crystal  space group  case  functional  remark  result  measured
SiC  Imm2, no. 44  neutral point defect V_C, C-rich chemical potentials, 32 atoms per supercell, biaxial ε_∥ = -3% in (110)  WC  doubtful: it includes the strain energy of another functional's geometry  defect formation energy 4.04 eV  -
VSe2  P-3m1  Cl substituting for Se, under +1.5% of biaxial strain in the (0001) plane, 1 in 16  DFT-LDA  doubtful: it includes the strain energy of another functional's geometry  substitution energy -1.15 eV  -
Pb4S3Se  R-3m  P substituting for S (site 2 of 2), 1 in 12  MACE-MPA-0 (machine-learned potential)  -  substitution energy 1.59 eV  -
Hg2TeSe  P-4m2, no. 115  -  GGA-PBEsol  -  density 7.956 g/cm³; mean distance to the nearest neighbour 2.715 Å; mean distance from Te to its 4 nearest neighbours 2.796 Å; mean distance from Se to its 4 nearest neighbours 2.689 Å  -
(110)-oriented rocksalt LiCl surface  -  8.9 Å thick film  GGA-PBE  -  electron affinity 1.60 eV  -
Mg2CdZnS4  P3m1, no. 156  -  SevenNet-0+D3(BJ) (machine-learned potential)  -  energy of formation -1.12 eV per atom  -
alpha-cristobalite-like CO2  P41212  (100) surface, 6.0 Å film  GGA-PBEsol  -  surface energy 0.13 J/m²  -
ZrHfTi2O8  C222  -  DFT-LDA  doubtful: it includes the strain energy of another functional's geometry  energy of mixing from ZrTi3O8 and ZrHf3O8 in the C222 structure 15.90 meV/atom  -
(111)-oriented L12 Au3Ni surface  -  4.6 Å thick film  GGA-PBE  doubtful: it includes the strain energy of another functional's geometry  surface energy 0.83 J/m²  -
CrSBr  Pmmn, no. 59  nanosheet, thickness of 2 layers  HSE06 hybrid DFT  -  calculated band gap 1.83 eV  CrSBr (Pmmn): optical gap = 1.32 eV (film, 15 layers, 4 K, micro-photoluminescence)
α-Al2O3  -  -  HSE06@PBE  -  calculated band gap 7.69 eV  band gap = 8.8 eV (α (sapphire))
Ga3AlN2P2  Cm  neutral Al vacancy, 32-atom cell  r2SCAN meta-GGA  -  largest shift of a host atom 0.550 Å  -
MgAl2N2  R-3m  (11-20) surface, 4.5 Å film  GGA-PBE  -  electron affinity 3.54 eV  -
ScFeCl6  R3, no. 146  nanosheet, thickness of 2 layers  rev-vdW-DF2  -  mean distance to the nearest neighbour 2.408 Å; height between the outermost atoms 8.634 Å; mean spacing of the layers 5.838 Å  -
PtNiCuAl3  R3m  Fe substituting for Ni, 1 in 4  r2SCAN meta-GGA  -  lattice constant a 4.060 Å; lattice constant c 20.06 Å; mean distance from the doped site to its 10 nearest neighbours 2.733 Å; change in volume per atom 0.793 %  -
zinc-blende GaAs  F-43m  -  r2SCAN meta-GGA  -  lattice constant a 5.667 Å  a = 5.64 Å (zinc-blende)
Ge3Sb2Se2STe3  Cm  -  PET-MAD-S 1.6 (machine-learned potential)  -  highest zone-centre vibration of the computed cell 256.1 cm⁻¹  -
Si3Ge  Imm2, no. 44  -  r2SCAN meta-GGA  -  lattice constant a 3.868 Å; lattice constant b 12.78 Å; lattice constant c 6.698 Å  -
(100)-oriented Ag2Se surface  Cmcm, no. 63  4.5 Å thick film  HSE06@PBE  -  electron affinity 3.47 eV  -
(001)-oriented pyrite-type HAlO2 surface  -  9.5 Å thick film  GGA-PBE  -  electron affinity 2.65 eV  -
Ag2CuNiIn8  P422  -  GGA-PBE  -  calculated band gap 0.00 eV  -
RbK2AuO  P4/mmm, no. 123  -  PW91  doubtful: the cell and its end members may not have kept one structure  energy of mixing from K3AuO and Rb3AuO in the Pm-3m structure 1.921 meV/atom  -
beta-pyrochlore CsOs2O6  -  neutral point defect Cs_i, 36-atom simulation cell, with respect to the elemental phases  GGA-PBEsol  -  defect formation energy 0.07 eV  -
(001)-oriented rocksalt AgCl surface  -  21.8 Å thick film  DFT-LDA  doubtful: it includes the strain energy of another functional's geometry  surface energy 0.36 J/m²  -